How well do first-principles methods describe C5FeO5 (C2/c)?

Highest zone-center phonon (calculated without LO-TO splitting). Calculations give 2160 cm⁻¹ with r²SCAN+D3(BJ), 2072 cm⁻¹ with rVV10 and 2095 cm⁻¹ with PET-OMAD-S+D3(BJ) (machine-learned potential). Measurements give 2116 cm⁻¹ (120 K, Raman spectroscopy).

Volume. Calculations give 12.95 Å³/atom with LDA+U, 14.72 Å³/atom with r²SCAN+rVV10, 15.77 Å³/atom with PET-OMat-S+D3(BJ) (machine-learned potential), 15.14 Å³/atom with rev-vdW-DF2, 15.04 Å³/atom with PET-MAD-S 1.6+D3(BJ) (machine-learned potential), 16.31 Å³/atom with MACE-MPA-0+D3(BJ) (machine-learned potential), 15.43 Å³/atom with PET-OMAD-S+D3(BJ) (machine-learned potential), 14.76 Å³/atom with SevenNet-0+D3(BJ) (machine-learned potential), 15.9 Å³/atom with HSE06+D3, 13.81 Å³/atom with LDA, 15.04 Å³/atom with r²SCAN+D3(BJ) and 15.15 Å³/atom with rVV10. In the lab it is 16.01 Å³/atom (diffraction).